Q: What does GFN1-xTB (tight binding) give for 1T-NbSe2?
A: The mean atomic volume is 17.3 Å³/atom.
In experiments on NbSe2 (P-6m2), the volume is 21.56 Å³/atom (diffraction).

Q: What does PBE give for ordered In0.2Ga0.4Al0.4Sb [No. 160] ((0001) biaxial strain, ε = +1%)?
A: The mean atomic volume is 31.8 Å³/atom.

Q: What does vdW-DF-cx give for ordered KCl0.5Br0.5 [No. 166] (+3% [11-20] uniaxial strain)?
A: The mean atomic volume is 34.1 Å³/atom.

Task: estimate the r2SCAN result for alpha-CsSnI3 [No. 221].
Answer: VRH Poisson's ratio 0.285, isotropic aggregate VP 2.601 km s⁻¹, isotropic aggregate VS 1.426 km s⁻¹ and Debye characteristic temperature from elastic data 129.6 K